1. Cr2TeO6 [P42/mnm], spins alternating (100) planes: r2SCAN0 calculated bandgap energy 4.3 eV
2. ordered In₀.₆Ga₀.₄Sb [No. 123]: HSE calculated bandgap energy 0.0 eV
3. NbHf₂ScO₈ [No. 119], at the lattice parameters of AlHf₂NbO₈: RS-DDH calculated bandgap energy 4.9 eV
4. Ga₄AlNP₄ [No. 1], (001) biaxial strain, ε∥ = -2.4%, ε⊥ = 0: HSE calculated bandgap energy 2.2 eV
5. Al₇As₄Sb₃ [No. 146]: HSE calculated bandgap energy 1.9 eV; vs experiment: Al7As4Sb3 (alloy, F-43m): band gap = 1.64 eV (film, photocurrent spectrum)
6. dicobalt silicide [No. 225]: HSE calculated bandgap energy 0.0 eV; vs experiment: Co2Si (Pnma): band gap = 0 eV (metallic, no gap)
7. H₄NiO₂F₂ [No. 12]: vdW-DF calculated bandgap energy 1.5 eV
8. PtPd3Fe4 [I4/mmm], spins alternating (001) planes: r²SCAN calculated bandgap energy 0.0 eV
9. CdN6 [P21/c], on the lattice of ZnN6: PBEsol+D3 calculated bandgap energy 2.7 eV
10. SnSiP2 [I-42d]: r2SCAN+SOC calculated bandgap energy 0.0 eV
11. Zr2InN [P63/mmc], +0.5% uniaxial strain along [0001]: HISS calculated bandgap energy 0.0 eV
12. SiSe2 [P21/c]: GW (G₀W₀@r2SCAN) calculated bandgap energy 3.8 eV; vs experiment: SiSe2 (phase not stated): band gap = 2.4 eV
13. ordered MgMn₂Se₂Te₀.₅S₀.₅ [No. 8]: HSE calculated bandgap energy 2.1 eV
14. Si₂H₄O₂SSe [No. 7], at 3 gigapascals: DD-RSH-CAM calculated bandgap energy 5.4 eV
15. gamma-MoC [P-6m2], +0.75% biaxial strain in the (0001) plane: r²SCAN calculated bandgap energy 0.0 eV; vs experiment: unstrained MoC (NaCl type, Fm-3m): band gap = 0 eV (a metal, no gap)
16. NiCoMn₅ [No. 160]: HSE calculated bandgap energy 0.0 eV